Computed values

formula	symmetry	system	theory	remark	result	observed
(0 1 0) Zr<sub>2</sub>TiN<sub>2</sub> surface	No. 12	film 9.2 angstroms in thickness	HSE	doubtful: it includes the strain energy of another functional's geometry	surface energy per unit area 1.7 J/m²	-
roterbärite (CuPdBiSe<sub>3</sub>)	-	(0 0 1) facet, film 20.0 angstroms in thickness	r2SCAN+D3(BJ)-ATM	-	calculated direct band gap 0.707 eV	-
(1 0 0) HfZrTa<sub>2</sub>Si<sub>2</sub> surface	No. 107	film 9.5 angstroms in thickness	BEEF-vdW	-	surface energy per unit area 2.5 J/m²	-
In<sub>2</sub>GaAlN<sub>4</sub>	No. 38	neutral point defect V<sub>Al</sub>, 32-atom simulation cell	r²SCAN	doubtful: the cell, or its vacuum, may be too small for this result	average outward relaxation of the first-neighbor shell around the defect 0.664 Å; maximum host-atom displacement 0.993 Å	-
NaBe<sub>4</sub>As<sub>3</sub>	No. 123	point defect Hg<sub>Na</sub>, 1 out of 8	r²SCAN	-	length of lattice vector a 3.712 Å; c lattice constant 9.657 Å; avg. dopant–NN distance (8 neighbors) 3.355 Å; change in average atomic volume 1.729 %	-
hexagonal ditantalum nitride	No. 162	point defect Mo<sub>Ta</sub>, 1 out of 18	r²SCAN	-	DOS within ~0.4 eV of E<sub>F</sub> 0.382 states/eV per atom	-
SrCaAs2P4	P1	-	OFR2	-	m<sub>e</sub>* 0.35 m_0	-
Zr<sub>4</sub>RuOs<sub>3</sub>Fe<sub>4</sub>Sn<sub>4</sub>	No. 215	-	PET-OMat-S (machine-learned potential)	-	mean atomic volume 16 Å^3/atom	-
GaAl5As5Sb	Pm	neutral As vacancy (site 4 of 5), 48-atom cell	evGW0@r2SCAN	-	calculated widest band gap in the vicinity of the Fermi level 0.390 eV; calculated electronic gap between occupied and empty levels 0.390 eV	-
Ti4IrAu	P4/mmm	(101) surface, 11.6 Å film	r²SCAN	-	calculated band-gap energy 0.0 eV	-
Hf3ZrTi2N4	Cm	-	r2SCAN-L	doubtful: it includes the strain energy of another functional's geometry	ΔE<sub>mix</sub> vs. C2/m Zr<sub>2</sub>TiN<sub>2</sub> and C2/m Hf<sub>2</sub>TiN<sub>2</sub> -0.878 meV per atom	-
titanium aluminide (TiAl)	No. 141	(0 0 1) facet, film 8.7 angstroms in thickness	r²SCAN	-	DOS within ~0.2 eV of E<sub>F</sub> 0.759 states/eV per atom	-
LaSi<sub>2</sub>TaO<sub>8</sub>	No. 82	neutral point defect Si<sub>i</sub>, 24-atom simulation cell	vdW-DF-C09	doubtful: a missing or small moment may come from starting with too little spin, or none	calculated widest band gap in the vicinity of the Fermi level 2.197 eV; calculated electronic gap between occupied and empty levels 0.000 eV	-
BZrN<sub>2</sub>Cl	No. 119	-	GLLB-SC	-	calculated direct band gap 4.996 eV	-
TaMoSe4	Cm	sheet, 2 layers	rVV10	-	energy of cleavage 0.5 J/m²	-
(11-20) beta-strontium cyanamide surface	-	film 7.9 angstroms in thickness	HSE	-	surface energy per unit area 0.6 J/m²	-
(1 1 0) Ta<sub>3</sub>Ru<sub>4</sub>Al surface	No. 123	film 8.6 angstroms in thickness	GGA-PBEsol	-	DOS within ~0.2 eV of E<sub>F</sub> 0.663 states/eV per atom	-
(0 0 1) IrAg<sub>2</sub>Zn<sub>8</sub> surface	No. 71	film 5.7 angstroms in thickness	LDA	-	E<sub>vac</sub> − E<sub>F</sub> 4.1 eV	-
IrCoZn<sub>6</sub>	No. 25	point defect Ga<sub>Zn</sub> (site 1 of 4), 1 out of 24	r2SCAN+rVV10+SOC	-	DOS within ~0.4 eV of E<sub>F</sub> 0.415 states/eV per atom	-
Ti<sub>5</sub>NbIr<sub>6</sub>	No. 71	-	HISS	-	calculated band-gap energy 0.0 eV	-
Rb2PbO3	Pnma	-	r²SCAN	-	calculated widest band gap in the vicinity of the Fermi level 1.875 eV; calculated electronic gap between occupied and empty levels 1.875 eV	-
KNaSmTaO5	P4/nmm	(100) surface, 5.7 Å film	r²SCAN	-	valence band maximum below the vacuum level 4.2 eV	-
CsMgH3	R-3m	-	HSE	-	length of lattice vector a 6.226 Å; c lattice constant 22.26 Å	a = 6.252, c = 22.382 Å (X-ray and neutron powder diffraction at ambient conditions)
ThCuAsO	P4/nmm	(100) surface, 7.9 Å film	LDA	doubtful: it includes the strain energy of another functional's geometry	surface energy per unit area 1.5 J/m²	-
Sr2VInAl2S8	P-42m	-	LDA	-	largest local magnetic moment (spin contribution) 1.754 Bohr magnetons	-
Bi<sub>5</sub>SbSe<sub>3</sub>Te<sub>6</sub>	No. 8	-	rev-vdW-DF2	doubtful: the gap is so narrow that the bands may be inverted	directionally averaged hole effective mass (harmonic mean) 0.224 m_0	-
TiCu2Al	P4mm	-	r²SCAN	-	DOS within ~0.4 eV of E<sub>F</sub> 0.425 states/eV per atom	-
Nb<sub>3</sub>Mo<sub>2</sub>Ru	-	(010) film, ~14 Å slab cut parallel to {110} of the cubic parent structure, with Pt occupying the outermost Ru sites	HSE	-	calculated band-gap energy 0.0 eV	-
wurtzite zinc oxide	-	point defect Nb<sub>Zn</sub>, 1 out of 18	r²SCAN	-	length of lattice vector a 3.283 Å; c lattice constant 5.192 Å; avg. dopant–NN distance (4 neighbors) 2.063 Å; change in average atomic volume 1.964 %	-
(1 1 0) Au<sub>4</sub>Ag<sub>3</sub> surface	No. 71	film 11.7 angstroms in thickness	r²SCAN	-	surface energy per unit area 0.9 J/m²	-
gallium(III) sulfide (Ga<sub>2</sub>S<sub>3</sub>)	No. 36	-	mBEEF	doubtful: it includes the strain energy of another functional's geometry	E<sub>f</sub> -0.7 eV atom⁻¹	Ga2S3 (Cc): formation enthalpy -516.3 kJ/mol (298 K)
Sc<sub>2</sub>TiSnN	No. 123	point defect La<sub>Sc</sub>, 1 out of 12	r²SCAN	-	DOS within ~0.4 eV of E<sub>F</sub> 0.800 states/eV per atom	-